Computed values

Formula & Space group & Case & expt. & Functional & Remark & Result \\
\hline
hexagonal praseodymium sesquioxide & - & - & formation enthalpy = -1820 kJ/mol (A-type hexagonal, 298 K) & revPBE+D3 & - & ΔE$_{f}$ -3.3 eV per atom \\
K$_{2}$ZnSn$_{2}$Se$_{6}$ & No. 130 & on the r2SCAN+rVV10 structure & K2ZnSn2Se6 (tetragonal): band gap = 1.71 eV & G0W0 from r2SCAN, plus r2SCAN's shift by spin-orbit coupling & - & calculated band gap 3.0 eV \\
europium diselenide (EuSe$_{2}$) & No. 140 & - & - & r2SCAN & - & V/N 26 Å³ per atom \\
orthorhombic silver(I) sulfate & - & - & formation enthalpy = -715 kJ/mol (orthorhombic, 298 K) & revPBE & - & ΔE$_{f}$ -0.7 eV per atom \\
zinc hexathiohypodiphosphate (Zn$_{2}$P$_{2}$S$_{6}$) & No. 12 & - & - & revTPSS & - & V/N 25 Å³ per atom \\
rock-salt vanadium mononitride & No. 225 & - & VN (Fm-3m): C12 = 135 GPa (film, line-focus acoustic microscopy), C44 = 133 GPa (film, line-focus acoustic microscopy); VN (cubic, Fm-3m): C11 = 537 GPa (epitaxial single-crystal film on MgO(001), 2.6 um thick, SAW velocity directional variation) & r2SCANh & in the listed cell's axes, as a mean over any domains of the calculated I4/mmm structure & C11 649 GPa; C12 83.1 GPa; C13 83.1 GPa; C33 649 GPa; C44 133 GPa; C66 133 GPa \\
CdCl2-type nickel dichloride & - & - & band gap = 4.7 eV & r2SCAN0 & - & calculated band gap 6.0 eV \\
HgIn$_{2}$Te$_{4}$ & No. 121 & on the r2SCAN+rVV10 structure & band gap = 0.9 eV (defect stannite, single crystal, 300 K, direct, E perpendicular to c, electroreflectance) & r2SCAN0 & - & calculated band gap 2.0 eV \\